Q: What does WC give for tetragonal GeTe [No. 129] (remark: doubtful: it includes the strain energy of another functional's geometry)?
A: The formation energy is -0.10 eV/atom.
Measurements on GeTe (R3m) find a formation enthalpy of -7.8 kcal/mol (298 K).

Q: What does PBEsol give for Al3InN4 [Pm-3m]?
A: The energy of mixing from AlN and InN in the Fm-3m structure is 255.5 meV/atom.

Q: What does PBEsol give for a 2D sheet of Al3BN4?
A: The highest zone-centre vibration of the computed cell is 1045 cm⁻¹.

Q: What does PET-OMat-S+D3(BJ) (machine-learned potential) give for a neutral vacant P site (next to 1 Al and 3 Ga) in rhombohedral ordered Ga0.5Al0.5P [No. 160] (32-site supercell, all Δμ = 0 relative to the elemental phases)?
A: The formation energy is 3.36 eV.

Task: estimate the LDA result for monoclinic Zr3GeSi2N8 [No. 6] (remark: doubtful).
Answer: hole mass (harmonic mean over directions) 1.601 m_e

Q: What does LDA give for Ge-I?
A: The volume is 22.3 Å³/atom.
In the lab, it shows a volume of 22.64 Å³/atom (298 K, diffraction).

Task: estimate the PBE result for a 2D sheet of ScAlSTe2.
Answer: lattice constant a 3.862 Å, mean distance to the nearest neighbour 2.686 Å, height between the outermost atoms 6.657 Å and mean distance from Sc to its 6 nearest neighbours 2.904 Å

Q: What does RPBE give for a (010) slab of orthorhombic Ga3P2As [No. 44] (11.8 Å slab)?
A: The electron affinity is 3.98 eV.